bismuth zinc oxyborate (Pba2), r2SCAN-optimized structure / an optimally tuned hybrid with spin-orbit coupling / theoretical energy gap: 4.00 eV [experiment: Bi2ZnB2O7 (phase not stated): band gap 3.03 eV]
cerium tetraboride (P4/mbm) / vdW-DF-cx / cell parameter a: 7.162 angstrom / unit-cell edge length c: 4.061 angstrom [experiment: a = 7.205, c = 4.091 Å (tetragonal)]
Cs₂CdGe₃Se₈ (P2₁2₁2₁) / AM05 / cell parameter a: 7.792 angstrom / length of lattice vector b: 13.756 angstrom / unit-cell edge length c: 17.945 angstrom [experiment: a = 7.705, b = 12.682, c = 17.821 Å (293 K, diffraction, on the paper's own axes)]
TmAu₃ (Pmmn) / rVV10 / heat of formation: -0.74 eV atom⁻¹